Calculated properties

- ordered ZrS$_{0.5}$Se$_{1.5}$ (space group P$\bar{3}$m1), with the lattice vectors of Mo$_2$SSe$_3$: GGA-PBE calculated E$_{gap}$ 0.00 eV
- ordered PtGe$_{0.25}$Si$_{0.75}$ (space group Pm), under uniaxial strain of +1% in the [010] direction: GGA-PBE calculated E$_{gap}$ 0.00 eV
- ordered Ge$_{0.25}$Si$_{0.75}$O$_2$ (space group Cmmm), (001) biaxial strain, ε$_∥$ = +1%, ε$_⊥$ = 0: GGA-PBEsol calculated E$_{gap}$ 3.63 eV
- ZrTiGe2 (space group Amm2), -2% biaxial strain in the (001) plane: AM05 calculated E$_{gap}$ 0.00 eV
- ordered Cd$_{0.5}$Zn$_{0.5}$S$_{0.75}$Se$_{0.25}$ (space group R3m), under uniaxial strain of +1.5% in the [0001] direction: GGA-PBEsol calculated E$_{gap}$ 0.35 eV
- ordered Si$_{0.5}$Sn$_{0.5}$ (space group P$\bar{6}$m2): HSEsol calculated E$_{gap}$ 0.49 eV
- HfTi2Nb2N5 (space group R3m): GGA-PBE calculated E$_{gap}$ 0.00 eV
- CdPbO2 (space group P4mm): PBE0@PBE calculated E$_{gap}$ 3.10 eV
- HfMoN$_2$ (space group P$\bar{6}$m2), under +2.25% shear between [11$\bar{2}$0] and [0001]: DFT-LDA calculated E$_{gap}$ 0.00 eV
- Au$_8$O$_3$S (space group P$\bar{4}$2m), (001) biaxial strain, ε$_∥$ = +1.6%, ε$_⊥$ = 0: r²SCAN+rVV10 calculated E$_{gap}$ 0.65 eV
- In$_3$Sb$_2$As (space group P3m1): PBE0+D3(BJ) calculated E$_{gap}$ 0.00 eV
- BeZn$_3$S$_4$ (space group P3m1): SCAN calculated E$_{gap}$ 3.23 eV
- HfN (space group F$\bar{4}$3m): optB88-vdW calculated E$_{gap}$ 0.00 eV [experiment: HfN (Fm-3m): band gap = 0 eV (a metal, no gap)]
- Cs$_2$LiGaH$_4$F$_2$ (space group C2/m), under uniaxial strain of +2% in the [001] direction: HSE06@PBE calculated E$_{gap}$ 3.51 eV
- Bi3Sb2Te5 (space group R-3m), +2% uniaxial strain along [0001]: r²SCAN calculated E$_{gap}$ 0.00 eV
- LaScAl2O6 (space group I-42m), on the lattice of LaYAl2O6: GGA-PBE calculated E$_{gap}$ 2.99 eV
- Rb$_3$Cl$_2$Br (space group P$\bar{3}$m1), with the lattice vectors of Cs$_3$Cl$_2$Br: r²SCAN calculated E$_{gap}$ 4.56 eV
- ordered Cd$_{0.5}$Zn$_{0.5}$S (space group P3m1), P3m1 chemical order, 12% hetero-pairs: r²SCAN calculated E$_{gap}$ 1.65 eV
- trigonal Te, under uniaxial strain of +1.2% in the [1$\bar{1}$00] direction: GGA-PBE calculated E$_{gap}$ 0.21 eV [experiment: unstrained Te (P3121): band gap = 0.33 eV (0 K)]
- SrZrO3 (space group Cmcm): HSE06@PBE calculated E$_{gap}$ 5.46 eV
- ordered Cs$_{0.5}$Li$_{0.5}$Cl$_{0.5}$Br$_{0.5}$ (space group R3m), under an applied pressure of 0.5 GPa: HSE06@PBE calculated E$_{gap}$ 5.35 eV
- ordered Mg$_{0.25}$Cd$_{0.5}$Zn$_{0.25}$S (space group P3m1), P3m1 chemical order, 10% hetero-pairs: GGA-PBEsol calculated E$_{gap}$ 1.29 eV
- W$_2$TeO$_9$ (space group Cmmm), under an applied pressure of 5 GPa: HSE06@PBE calculated E$_{gap}$ 2.29 eV
- PdTe$_2$ (space group P$\bar{3}$m1), under an applied pressure of 4 GPa: DFT-LDA calculated E$_{gap}$ 0.00 eV [experiment: PdTe2 (P-3m1) at ambient pressure: band gap = 0 eV (a metal, no gap)]
- LN-type ZnSnO$_3$: GGA-PBEsol calculated E$_{gap}$ 1.20 eV [experiment: band gap = 3.4 eV]
- Ag$_2$BeSiO$_4$ (space group Pc): HSE06@PBE calculated E$_{gap}$ 2.56 eV
- ordered Sn$_{0.25}$Ge$_{0.75}$Se$_{0.75}$Te$_{0.25}$ (space group Pm): LDA (VWN) calculated E$_{gap}$ 0.45 eV
- zinc-blende CdS (space group F-43m): HSE06@PBE calculated E$_{gap}$ 1.90 eV [experiment: band gap = 2.42 eV (sphalerite, 298 K)]
- 2H-AlN, under biaxial strain of +1.5% in the (0001) plane: GGA-PBE calculated E$_{gap}$ 3.76 eV [experiment: unstrained AlN (wurtzite, P63mc): band gap = 6.2 eV (298 K)]
- MoSSe (space group P-3m1), -1.5% biaxial strain in the (0001) plane: HSE06@PBE calculated E$_{gap}$ 1.08 eV [experiment: MoSSe (P3m1): optical gap = 1.68 eV (film, 1 layer, photoluminescence)]
- ordered Mg$_{0.25}$Cd$_{0.75}$Te (space group P3m1), under uniaxial strain of +2% in the [11$\bar{2}$0] direction: LAK calculated E$_{gap}$ 1.54 eV
- TlCl (space group Fm$\bar{3}$m): GGA-PBE calculated E$_{gap}$ 2.55 eV [experiment: TlCl (cubic, Pm-3m): band gap = 3.2 eV]